Simulation summary

DD-RSH-CAM predicts that InAl3Sb2P2 (space group P3m1) (+1% uniaxial strain along [1-100]) has a calculated minimum direct energy gap of 0.716 eV.
PET-OMat-S (machine-learned potential) gives orthorhombic Mg₂ZrGeN₄ (space group #31) (remark: without LO-TO splitting) an ω_max(Γ) of 720 cm-1.
PBEsol gives rhombohedral In₃Ga₂As₂Sb₃ (space group #160) a single-crystal elastic constant C44 of 22.95 GPa, a Poisson's ratio νH in the Hill approximation of 0.286, an empirical-model Hv of 3.799 GPa, a longitudinal wave velocity of the polycrystalline aggregate of 3.873 km/s, a shear sound speed (polycrystalline) of 2.119 km/s and a Debye temperature from elastic constants of 227.4 K.
PBEsol gives orthorhombic Y₂ZrIn₂ (space group #71) an electrical resistivity at 300 K of 65.1 uOhm cm.
r2SCAN+D3(BJ) gives cubic hydrogen (H) (space group #205) (under an applied pressure of 1 GPa) (remark: doubtful: two programs disagree under rVV10) a lowest optical phonon frequency at Γ (imaginary shown as negative) of 118.2 cm-1.
PBEsol predicts that Rb4SSe (space group P4/mmm) has a volume per atom of 39.8 Å3/atom.
AK13 gives orthorhombic Ga₃AlAs₃Sb (space group #38) (remark: doubtful) an orientationally averaged electronic relative permittivity εr,∞ of 10.16 and a static refractive index n(0) averaged over directions of 3.188.
PBEsol gives Ti2NbAlC2 (space group P3m1) a lowest optical phonon frequency at Γ (imaginary shown as negative) of 72.18 cm-1, an ab-plane electron-phonon resistivity at 300 K of 24.23 uOhm cm, a phonon-limited resistivity along the c axis at 300 K of 104.0 uOhm cm, an EPC constant λ of 0.136 and an electron mean free path (EMFP) at 300 K of 11.57 nm.
rev-vdW-DF2 gives rhombohedral HfSeH₂ (space group #160) (-0.75% biaxial strain parallel to (0001)) an energy relative to the unstrained structure of 1.304 meV per atom and a ⟨σ∥⟩ (tension positive) of -2.423 GPa.
PBEsol predicts that trigonal In₂Ga₅AlP₈ (space group #156) has a shear sound speed (polycrystalline) of 3.256 km/s and a Debye temperature from elastic constants of 388.3 K.
GFN1-xTB (tight binding) predicts that SnSi5 (space group Cmc21) has a Debye temperature from elastic constants of 364.4 K.
PBEsol+DMFT predicts that TiSnS2Se2 (space group Pm) has a largest persistent d-electron local moment in the paramagnet of 0.037 μ_B, a largest unscreened (instantaneous) d-shell local moment of 1.435 μ_B and a quasiparticle mass enhancement of 1.023.
PET-MAD-S 1.6+D3(BJ) (machine-learned potential) gives triclinic VNIBr₃ (space group #2) a volume per atom of 28.3 Å3/atom.
PBEsol gives Ga7P5As2 (space group R3m) (remark: without LO-TO splitting) an ω_max(Γ) of 379 cm-1.
PBEsol+DMFT gives tetragonal CoMn₃Ni₄ (space group #123) (uniaxial strain ∥ [110]: +0.8%) (remark: not the ground state) a largest persistent d-electron local moment in the paramagnet of 2.322 μ_B and a largest unscreened (instantaneous) d-shell local moment of 2.881 μ_B.
r2SCAN+D3(BJ) predicts that MgTaI4 (space group R-3m) has a formation energy from the elements of -0.77 eV per atom.
HISS predicts that monoclinic NiC₂N₂SeS (space group #8) (uniaxial ε_[010] = +3%, ε⊥ = 0) has a largest local spin magnetic moment μ_spin of 1.632 μ_B.
PBEsol gives orthorhombic Ta₂Nb₂AsN₃ (space group #25) (+0.8% biaxial strain parallel to (001)) a volume per atom of 12.3 Å3/atom.
PBEsol predicts that beta-cristobalite silicon dioxide (space group #122) (-0.8% biaxial strain parallel to (001)) has a volume per atom of 15.0 Å3/atom. When unstrained SiO2 (P3221) is measured, the volume is 12.56 Å³/atom (diffraction).
r2SCAN+SOC gives orthorhombic MgCdZr₂Zn₂ (space group #74) a D(E) averaged from about 0.4 eV below to about 0.4 eV above EF of 0.509 states/eV per atom and a ΔE_mix vs. P4/nmm MgZrZn and P4/nmm CdZrZn of -21.95 meV per atom.
PET-OMat-S (machine-learned potential) gives YSc3In2N6 (space group P3m1) (+4.5% biaxial strain in the (10-10) plane) (remark: without LO-TO splitting) an ω_max(Γ) of 568 cm-1.
PET-OMat-S (machine-learned potential) gives LaRhSi (space group P4/nmm) a lowest optical phonon frequency at Γ (imaginary shown as negative) of 92.79 cm-1.
LDA predicts that cubic Li₃Ga (space group #225) (ε_biax = -3.6% in the (110) plane, all other strains zero) has a lowest optical phonon frequency at Γ (imaginary shown as negative) of 239.5 cm-1.
MACE-MPA-0 (machine-learned potential) predicts that TaNbAsP3 (space group Cm) has a volume per atom of 16.5 Å3/atom.
HSE06 predicts that rhombohedral NbV₂C₂ (space group #166) (remark: without LO-TO splitting) has an ω_max(Γ) of 658 cm-1.
LDA gives cubic Al₄N₃P (space group #215) (+1.5% biaxial strain parallel to (001)) an energy relative to the unstrained structure of 3.562 meV per atom and a ⟨σ∥⟩ (tension positive) of 3.165 GPa.
PET-OMAD-S (machine-learned potential) gives orthorhombic Cu₂SnTe₃ (space group #44) (+1% biaxial strain parallel to (010)) an energy relative to the unstrained structure of 1.540 meV per atom and a ⟨σ∥⟩ (tension positive) of 0.863 GPa.
PBEsol gives orthorhombic Zr₂Co₂Ag (space group #71) (-1.5% biaxial strain parallel to (001)) a lowest optical phonon frequency at Γ (imaginary shown as negative) of 109.8 cm-1.
SevenNet-l3i5 (machine-learned potential) gives trigonal YTlGeBr₆ (space group #149) a formation energy from the elements of -1.34 eV per atom.
r²SCAN predicts that orthorhombic Rb₅ClI₄ (space group #71) (remark: without LO-TO splitting) has an ω_max(Γ) of 115 cm-1.
r2SCAN+D3(BJ)-ATM gives LuZrGe (space group P4/nmm) a formation energy from the elements of -0.80 eV per atom.
HSE06+D3 predicts that β-indium monoselenide (uniaxial strain ∥ [112̄0]: +0.5%) has a volume per atom of 30.3 Å3/atom.